Q: What does PBE give for CaYPd2 (space group Fm-3m, No. 225)?
A: The density is 6.53 g/cm³, the energy above competing phases is 22 meV/atom, the cohesive energy is 4.16 eV/atom and the states at Fermi level is 0.54 per eV per atom.

Q: What does HSE06 give for Ta2Pt3Se8 (space group Pbam, No. 55)?
A: The calculated least direct gap is 1.32 eV.

Q: What does r2SCAN give for the (110) surface of LiSrPtSb (space group F-43m)?
A: The surface energy is 0.0 J/m2.

Q: What does vdW-DF-cx give for KIF6 (space group R-3)?
A: The density is 3.45 g/cm³ and the energy above competing phases is -13 meV/atom.

Q: What does our DFT code (PBEsol) give for TiN: the TiN(001) surface with 1 Cl, 1 O and 1 H added, and 1 Ti removed, structure fdc45f?
A: The energy from the start is 0.07 eV.

Q: What does r²SCAN+rVV10 give for BaNdAgS3 (space group Cmcm, No. 63)?
A: The density is 5.34 g/cm³ and the energy above competing phases is -21 meV/atom.

Q: What does our DFT code (PBEsol) give for Si: silicon with 2 Pd and 1 H added, in charge state +1, structure 1ed5a7?
A: The energy from the start is -0.03 eV.

Task: estimate the r²SCAN+rVV10 result for K2CuVSe4 (space group Fddd, No. 70).
Answer: density 3.95 g/cm³, energy above competing phases -17 meV/atom and cohesive energy 3.76 eV/atom

Q: What does our DFT code (PBEsol) give for HfO2: monoclinic HfO2 with 3 O added, in charge state −2, structure bb3a27?
A: The energy from the start is -0.66 eV.

When U2V2O11 (monoclinic) is measured, the density is 5.6 g/cm³ (experimental density).
Q: What does r²SCAN+rVV10 give for U2V2O11 (uranyl pyrovanadate) (space group C2/m, No. 12)?
A: The density is 6.62 g/cm³, the energy above competing phases is 80 meV/atom and the cohesive energy is 6.37 eV/atom.

Q: What does r2SCAN give for ErOs3B2 (space group P6/mmm, No. 191)?
A: The density is 15.93 g/cm³, the energy above competing phases is 63 meV/atom and the states at Fermi level is 0.44 per eV per atom.

Task: estimate the HSE (25% exact exchange, 33% in cubic BN) defect energies in mass action result for BAs containing 10^18 Be atoms/cm³, grown at 900 °C and anion richness 1 (0 = anion-poor, 1 = anion-rich).
Answer: log10 of the holes per cm³ 17.84, log10 of the solubility per cm³ 18.97 and supersaturation -0.456 eV

Q: What does RPBE give for the (110) surface plane of NiGe2 (nickel digermanide) (space group Cmce, No. 64)?
A: The adsorption energy of H by RPBE is 0.17 eV, the adsorption energy of CO by RPBE is -1.03 eV and the adsorption energy of H less that of CO by RPBE is 1.20 eV.

Task: estimate the r²SCAN+rVV10 result for KPaO3 (space group Pm-3m, No. 221).
Answer: magnetic moment 0.0 μB/atom

Task: estimate the r2SCAN result for interstitial hydrogen in TcFeAl4 (space group F222, No. 22).
Answer: binding energy of one added H atom -0.23 eV, volume that one added H atom takes up 0.8 Å³ and change of the cell's net moment with one H atom added -1 μB

Task: estimate the r2SCAN result for Sr2Ca9O11 (space group P-1, No. 2).
Answer: hole self-trapping energy 0.41 eV and depth of the self-trapped hole's level 1.13 eV

Task: estimate the the study of a defect (r²SCAN+rVV10, against HSE06's band edges) result for interstitial H in Tl2AgI3 (space group R-3).
Answer: defect's formation energy in mid-gap, under the growth that favours it 2.09 eV

Task: estimate the optB86b-vdW result for BaAs4O6Te (space group P6/mmm, No. 191).
Answer: density 5.39 g/cm³ and energy above competing phases 6 meV/atom

Experimentally, Th (Fm-3m) has a work function of 3.4 eV (Richardson-Dushman fit, thermionic emission).
Task: estimate the PBE result for the (211) surface plane of fcc thorium.
Answer: work function 3.3 eV

Task: estimate the r2SCAN result for TaNiAs (space group Pnma, No. 62).
Answer: volume 14 Å³/atom

Q: What does PET-MAD, on a structure that it relaxed and DFT didn't give for the (010) surface plane of Rh2Te (space group Cmcm, No. 63)?
A: The adsorption energy of O by a learned potential, which relaxed the structure is 2.30 eV, the adsorption energy of OH by a learned potential, which relaxed the structure is 1.39 eV and the adsorption energy of O less that of OH by a learned potential, which relaxed the structure is 0.91 eV.

Q: What does r2SCAN give for CaY2Pd (space group Pnma)?
A: The volume is 29 Å³/atom.

Task: estimate the r2SCAN result for the (001) surface of Ba2AgAu (space group Amm2).
Answer: surface energy 0.3 J/m2

Task: estimate the rev-vdW-DF2 result for ScSeBr (space group Pmmn).
Answer: volume 27 Å³/atom

Task: estimate the r2SCAN result for Ti2CuCd (space group P4/mmm, No. 123) (remark: the magnetic order is undecided).
Answer: magnetic moment 0.0 μB/atom

Task: estimate the PBE result for the (001) surface plane of RbIrGe (space group P4/nmm, No. 129).
Answer: surface energy 0.0 J/m2

In the lab, NpB2 (P6/mmm) shows a volume of 11.49 Å³/atom (diffraction).
Task: estimate the PBE result for NpB2 (space group P6/mmm).
Answer: volume 11 Å³/atom

Task: estimate the r2SCAN result for rock-salt SnAs (space group Fm-3m).
Answer: magnetic moment 0.0 μB/atom

Q: What does r²SCAN+U ΔSCF, scaled to measurement give for fluorite-type strontium dibromide?
A: The estimated energy of Eu²⁺'s lowest 4f-5d absorption is 3.11 eV.

Task: estimate the VASP (PBEsol with hybrid band edges) result for GaSb doped to 10^19.5 cm⁻³ with zinc, grown at 700 °C in 10^−3 bar of hydrogen with the anion chemical potential a fraction 1 of the way from the anion-poor to the anion-rich limit, and subsequently annealed at 350 °C.
Answer: log10 of the holes per cm³ 19.50, acceptor level 0.0107 eV, log10 of the solubility per cm³ 20.52 and supersaturation -0.544 eV

Q: What does r²SCAN+rVV10 give for the (001) surface plane of Na2HfPtSb2 (space group P-4m2, No. 115)?
A: The work function is 2.4 eV.

Q: What does r²SCAN+rVV10 give for Li2SnS3 (space group Cc)?
A: The magnetic moment is 0.0 μB/atom.